DFT results

Within DFT-r2SCAN, La4S2TeSeH4 [C2/m] ((001) plane strained biaxially by +2.4%) is found to have a volume of 20.5 Å³/atom.

Within DFT-PBEsol, PdNiGeSi [Pmn21] is found to have a bulk modulus of 161 GPa.

Ti2TaMo3 [Cmmm] was studied in DFT-PBEsol, where its volume equals 15.7 Å³/atom.

Within DFT-PBEsol, Ga3Al2BN6 [P3m1] is found to have a transverse speed of sound in a polycrystal of 3.788 km/s and an elastic Debye temperature of 584.9 K.

Within HISS, PdPt2Cu [P4/mmm] (remark: doubtful) is found to have a density of states within about 0.4 eV of the Fermi level of 0.561 states/eV per atom and an energy of mixing from Pd3Cu and Pt3Cu in the Pm-3m structure of 17.51 meV/atom.

Within DFT-r2SCAN, CaBiAsO6 [P312] ((11-20) plane strained biaxially by -0.5%) is found to have a lattice constant c of 5.001 Å, a density of 5.953 g/cm³, a mean distance to the nearest neighbour of 1.936 Å, a shortest distance from Ca to its first shell of neighbours of 2.387 Å, a longest distance from Ca to its first shell of neighbours of 2.396 Å and a strain normal to the (11-20) plane of 0.367 %.

Within DFT-HSE06, WC-type NbN [P-6m2] (pressure: 5 GPa) is found to have a density of states within about 0.2 eV of the Fermi level of 0.026 states/eV per atom.

Zn3SO2 [Pm] was studied in DFT-HSE06, where its mean distance from O to its 4 nearest neighbours equals 2.026 Å and its mean distance from S to its 4 nearest neighbours equals 2.278 Å.

IrAsTe [Pca21] was studied in PET-MAD-S 1.6 (machine-learned potential) (remark: without LO-TO splitting), where its highest zone-center phonon frequency equals 246 cm-1.

Within rVV10, Cu5Al3 [Cmmm] (using the Ag5Al3 cell parameters) is found to have a density of states within about 0.2 eV of the Fermi level of 0.285 states/eV per atom.

Within DFT-HSE06, Ti2AlSb3 [P-4m2] is found to have a calculated band gap of 0.00 eV.

Within PET-MAD-S 1.6 (machine-learned potential), HfZrZnAg [P4mm] (remark: doubtful: it relaxed to a cell whose proportions differ from the given one's by over 8%; without LO-TO splitting) is found to have a highest zone-center phonon frequency of 187 cm-1.

Within HSE06+D3(BJ), C2CdN2S2 [P21/c] is found to have a volume of 18.0 Å³/atom.

Measurements on NbCr2 (Fd-3m) find a volume of 14.13 Å³/atom (diffraction). C15 NbCr2 [Fd-3m] was studied in BEEF-vdW, where its volume equals 14.0 Å³/atom.

WMn2Ga [P4/mmm] was studied in DFT-r2SCAN, where its net magnetic moment equals 1.33 μB/atom.

Ba2GaAl [R3m] was studied in rVV10, where its density of states within about 0.2 eV of the Fermi level equals 0.721 states/eV per atom.

Within PBE0, TiRuAl2 [F-43m] ((001) plane strained biaxially by +2.4%) is found to have a calculated smallest direct gap of 1.666 eV.

Measurements on WP2 (Cmc21) find a volume of 14.64 Å³/atom (diffraction). Within DFT-r2SCAN, orthorhombic WP2 is found to have a volume of 14.8 Å³/atom.

Ca2HgF6 [Immm] was studied in DFT (LDA), where its bulk modulus equals 112 GPa.

Within HISS, PtNi2Ga [P4/mmm] (remark: doubtful: it relaxed to a cell whose proportions differ from the given one's by over 8%) is found to have a calculated band gap of 0.00 eV.

Al3Ni2 [Immm] (+2% biaxial strain in the (100) plane) was studied in PET-MAD-S 1.6 (machine-learned potential) (remark: without LO-TO splitting), where its highest zone-center phonon frequency equals 344 cm-1.

Pb3HgSnTe5 [R3m] was studied in rev-vdW-DF2, where its formation energy equals -0.37 eV/atom.

RhSc2AlS6 [R-3] was studied in DFT-r2SCAN, where its hole mass (harmonic mean over directions) equals 0.787 m_e, its highest zone-centre vibration of the computed cell equals 357.4 cm⁻¹ and its energy of mixing from RhAl3S6 and RhSc3S6 in the R-3 structure equals 37.09 meV/atom.

Within DFT-PBEsol, InGaBP3 [P63mc] ((0001) plane strained biaxially by -3%) is found to have an energy relative to the unstrained cell of 18.16 meV/atom and a mean in-plane stress, positive in tension of -5.346 GPa.